{"formula": "hexagonal MoTe₄W", "sg": "P-6m2", "case": "(0001)-plane biaxial strain: -1.6%", "xc": "HSE06@PBE", "computed Eg [eV]": 1.05}
{"formula": "LiBeAs", "sg": "P4/nmm", "xc": "SevenNet-0 (machine-learned potential)", "lowest optical-branch frequency at the BZ center (negative for an imaginary mode) [cm^-1]": 76.80}
{"formula": "beta-Ge3N4", "sg": "P63/m", "case": "-0.75% uniaxial strain along [1-100]", "xc": "DFT-LDA", "computed Eg [eV]": 2.31}
{"formula": "trigonal AgAlCo", "sg": "P3m1", "xc": "EAM (force field)", "incompressibility [GPa]": 133}
{"formula": "WMo2GeSi5", "sg": "Cm", "case": "-2.4% uniaxial strain along [010]", "xc": "GGA-PBEsol", "mean atomic volume [Å^3/atom]": 13.4}
{"formula": "orthorhombic Ge₂HfZr", "sg": "Pmmn", "xc": "WC", "electronic density of states near the Fermi level (within about 0.4 eV) [states/eV per atom]": 0.412}
{"formula": "Ir", "expt.": "C44 256 GPa (single crystal, 300 K), Poisson's ratio 0.26, longitudinal speed of sound 5.38 km/s (298 K), transverse speed of sound 3042 m/s (polycrystal, 293 K), Debye temperature 430 K (fcc, mean value)", "xc": "GGA-PBE", "C44 [GPa]": 270.3, "isotropic Poisson ratio (VRH)": 0.235, "vL (polycrystal) [km s⁻¹]": 5.497, "transverse sound velocity vt of the polycrystalline aggregate [km s⁻¹]": 3.233, "Debye temperature (elastic) [K]": 438.7}
{"formula": "trigonal Hg₃S₂Se", "sg": "P3m1", "case": "under 6 GPa pressure", "xc": "Stillinger-Weber (force field)", "mean atomic volume [Å^3/atom]": 24.0}
{"formula": "hexagonal HfSe₄W", "sg": "P-6m2", "xc": "PBE+D3(BJ)", "formation enthalpy [eV atom⁻¹]": -0.79}
{"formula": "tetragonal AgBa₂InO₄", "sg": "P4/mmm", "xc": "SevenNet-0 (machine-learned potential)", "C44 [GPa]": 8.61, "isotropic Poisson ratio (VRH)": 0.354}
{"formula": "alpha-AuF₆O₂", "case": "(001)-plane biaxial strain: +4.5%", "xc": "r²SCAN+D3(BJ)", "E_strained − E_unstrained [meV per atom]": 2.460, "average in-plane stress (σxx + σyy)/2 (tensile > 0) [GPa]": 0.383}
{"formula": "hexagonal CrSn₂", "sg": "P6₄22", "xc": "MACE-MPA-0 (machine-learned potential)", "remark": "not the ground state", "lowest optical-branch frequency at the BZ center (negative for an imaginary mode) [cm^-1]": 29.91}
{"formula": "Mo3Sb2", "sg": "R-3m", "xc": "GGA-PBE", "formation enthalpy [eV atom⁻¹]": 0.13}
{"formula": "B2 NiZn", "xc": "GGA-PBE", "remark": "without LO-TO splitting", "highest optical phonon frequency at Γ [cm^-1]": 243}
{"formula": "rhombohedral AlAsInSb", "sg": "R3m", "xc": "PBE+D3(BJ)", "remark": "without LO-TO splitting", "highest optical phonon frequency at Γ [cm^-1]": 353}
{"formula": "monoclinic CoNi₃Si₄Ti₄", "sg": "Pm", "case": "(001)-plane biaxial strain: -1%", "xc": "MACE-MPA-0 (machine-learned potential)", "E_strained − E_unstrained [meV per atom]": 2.182, "average in-plane stress (σxx + σyy)/2 (tensile > 0) [GPa]": -2.683}
{"formula": "monoclinic MgO₆Sn₂Zn", "sg": "Pm", "case": "[010] axis strained by +1.5%, remaining dimensions unchanged", "xc": "GGA-PBE", "computed minimum direct band gap [eV]": 0.465}
{"formula": "CoPd", "sg": "P-6m2", "case": "on the lattice of CoAg", "expt.": "unstrained Pd0.5Co0.5 (alloy): band gap 0 eV (metallic, no gap)", "xc": "GGA-PBE", "computed Eg [eV]": 0.00}
{"formula": "monoclinic C₂N₅Ti₇", "sg": "C2/m", "case": "C2/m configuration, 48% heteroatomic pairs", "xc": "optB88-vdW", "remark": "doubtful: it includes the strain energy of another functional's geometry", "E − E(C2/m order, 52% unlike pairs) [meV per atom]": 2.752}
{"formula": "ZnS", "sg": "P3m1", "expt.": "ZnS (phase not stated): electron mass 0.28 m_e (300 K)", "xc": "GGA-PBE", "electron effective mass [mₑ]": 0.17}
{"formula": "monoclinic HfN₄Si₂", "sg": "P2₁/m", "case": "lattice parameters set to GeSi₂N₄ values", "xc": "GGA-PBE", "computed minimum direct band gap [eV]": 2.334}
{"formula": "cubic C₃Si₅", "sg": "P-43m", "xc": "GGA-PBEsol", "D_calc [g cm⁻³]": 2.934, "average distance from each atom to its closest neighbor [angstrom]": 1.986, "lattice parameter along the a axis [angstrom]": 4.640, "average nearest-neighbor distance at the 4-coordinate C site [angstrom]": 1.959}
{"formula": "tetragonal SiTeZr", "sg": "P4/nmm", "case": "-3% strain applied along the [110] axis", "xc": "PBE+D3(BJ)", "lowest optical-branch frequency at the BZ center (negative for an imaginary mode) [cm^-1]": 84.84}
{"formula": "B2 MgSc", "sg": "Pm-3m", "xc": "MACE-MPA-0 (machine-learned potential)", "mean atomic volume [Å^3/atom]": 23.2}
{"formula": "Hf3ZrO8", "sg": "P1", "case": "on the lattice of ZrTi3O8", "xc": "GGA-PBE", "computed Eg [eV]": 4.37}
{"formula": "hexagonal O₂Sn", "sg": "P6₃mc", "expt.": "O2Sn (tetragonal, P42/mnm): density 7 g/cm³", "xc": "PBE+D3(BJ)", "D_calc [g cm⁻³]": 6.286, "average distance from each atom to its closest neighbor [angstrom]": 2.117, "lattice parameter along the a axis [angstrom]": 3.232, "c [angstrom]": 8.804, "average nearest-neighbor distance at the 3-coordinate O site [angstrom]": 2.118}
{"formula": "GeSe", "case": "two-dimensional crystal, biaxial strain ε∥ = +0.75%", "xc": "PW91", "hole conductivity effective mass (directional harmonic mean) [mₑ]": 0.244}
{"formula": "hexagonal Cu₉EuMg₂", "sg": "P6₃/mmc", "xc": "r²SCAN+D3(BJ)", "remark": "doubtful", "electronic density of states near the Fermi level (within about 0.4 eV) [states/eV per atom]": 0.609, "electron spin polarization in an energy window around EF [%]": 41.29}
{"formula": "orthorhombic AlGa₂In₂N₅", "sg": "C222", "xc": "PET-OMAD-S (machine-learned potential)", "mean atomic volume [Å^3/atom]": 12.7}
{"formula": "wurtzite InSb", "xc": "GGA-PBE", "lowest optical-branch frequency at the BZ center (negative for an imaginary mode) [cm^-1]": 29.59}
{"formula": "CrMoN2", "sg": "P-3m1", "case": "P-3m1 order with 25% unlike pairs", "xc": "MACE-MPA-0 (machine-learned potential)", "remark": "doubtful: the cells may differ in a second way, such as a distortion that only some of them made, so their differences needn't come from the stated change", "total energy with respect to the Cm-ordered phase [meV per atom]": -36.30}
{"formula": "β-GeTe", "xc": "GGA-PBE", "computed minimum direct band gap [eV]": 0.300}